{"formula": "Ag9InSbBi", "sg": "P3m1", "xc": "PET-OMAD-S (machine-learned potential)", "lowest optical phonon at the zone centre (negative if imaginary) [cm⁻¹]": 49.37}
{"formula": "Li2CuF4", "sg": "P2_1/c", "xc": "PBE+U", "net magnetic moment [μB/atom]": 0.1}
{"formula": "Ag8S", "sg": "F-43m", "xc": "LDA", "density of states within about 0.2 eV of the Fermi level [states/eV per atom]": 0.172, "energy relative to the Immm structure [meV/atom]": 146.5}
{"formula": "GeSi2O6", "sg": "C2", "xc": "GGA-PBE", "volume [Å³/atom]": 14}
{"formula": "Al2ZrO5", "sg": "Cmcm", "case": "+3% biaxial strain in the (001) plane, other dimensions held", "xc": "HSE03", "theoretical smallest direct gap [eV]": 6.221}
{"formula": "CsRbSnF6", "sg": "P3m1", "xc": "LDA", "theoretical smallest direct gap [eV]": 5.150}
{"formula": "MoNi2Si6", "sg": "P-3m1", "case": "at 5 GPa", "xc": "GGA-PBE", "density of states within about 0.2 eV of the Fermi level [states/eV per atom]": 0.281}
{"formula": "Ta2O5", "sg": "I4/mmm", "xc": "HSE06@PBE", "theoretical band gap [eV]": 3.5, "experiment": "Ta2O5 (phase not stated): band gap = 4.0 eV (n-type)"}
{"formula": "Cs2Pb2Cl3I3", "sg": "Pmm2", "xc": "GGA-PBEsol", "mean electron effective mass [m_e]": 0.25}
{"formula": "simple cubic Sn", "xc": "GGA-PBEsol", "volume [Å³/atom]": 28, "experiment": "Sn (I41/amd): volume = 27.06 Å³/atom (298 K, diffraction)"}
{"formula": "SmNiFeSn2", "sg": "I-4m2", "xc": "GGA-PBEsol", "lattice constant a [Å]": 4.361, "lattice constant c [Å]": 10.65, "density [g/cm³]": 8.235, "mean distance to the nearest neighbour [Å]": 2.682}
{"formula": "ZrV5CN5", "sg": "P3m1", "xc": "r²SCAN", "density of states within about 0.4 eV of the Fermi level [states/eV per atom]": 0.412}
{"formula": "TiSiO4", "sg": "P2", "xc": "GGA-PBE", "remark": "doubtful", "hole mass (harmonic mean over directions) [m_e]": 2.232}
{"formula": "BaPbNb2O6", "sg": "P4/mmm", "case": "P4/mmm order with 67% unlike pairs", "xc": "LDA", "density of states within about 0.4 eV of the Fermi level [states/eV per atom]": 0.291}
{"formula": "BiSbSeTe2", "sg": "R3m", "xc": "HSE06@PBE", "remark": "doubtful: the gap is so narrow that the bands may be crossed or inverted", "theoretical smallest direct gap [eV]": 0.020}
{"formula": "wurtzite GaP", "sg": "P6_3mc", "xc": "MACE-MPA-0+D3(BJ) (machine-learned potential)", "volume [Å³/atom]": 20, "experiment": "GaP (F-43m): volume = 20.24 Å³/atom (diffraction)"}